We ran r2SCAN on BaAs2P [C2/m] and found that its mean atomic volume is 27.2 Å³/atom. We ran BEEF-vdW on Hf3Zr3CoIn2 [P-62m] and found that its mean atomic volume is 21.4 Å³/atom. We ran PBEsol on TaNbPt2Si2 [Pmn2_1, No. 31] and found that its mean atomic volume is 14.9 Å³/atom. We ran PET-OMAD-S (machine-learned potential) on W8Sn [I4/mmm, No. 139] and found that its mean atomic volume is 16.1 Å³/atom. We ran r2SCAN on zinc-blende GaN [F-43m, No. 216] and found that its mean atomic volume is 11.4 Å³/atom. When GaN (P63mc) is measured, the volume is 11.52 Å³/atom (diffraction). When ZrIrSb [P-42m, No. 111] is calculated with PET-OMat-S (machine-learned potential), the mean atomic volume is 22.0 Å³/atom. We ran LDA on TlCdFBr2 [P2_1/m, No. 11] and found that its mean atomic volume is 24.8 Å³/atom. We ran PET-OMat-S (machine-learned potential) on Ga4S4TeSe [Imm2, No. 44] and found that its mean atomic volume is 26.5 Å³/atom. We ran rVV10 on SbBO3 [P-1, No. 2] and found that its mean atomic volume is 13.9 Å³/atom. When In3FeIr4O14 [R-3m, No. 166] is calculated with r2SCAN (remark: doubtful), the mean atomic volume is 11.2 Å³/atom. We ran r2SCAN+rVV10 on Ta2RuSi2 [C2/m, No. 12] and found that its mean atomic volume is 14.9 Å³/atom. When Sc6Rh5Ge [Immm, No. 71] is calculated with PBEsol, the mean atomic volume is 16.5 Å³/atom.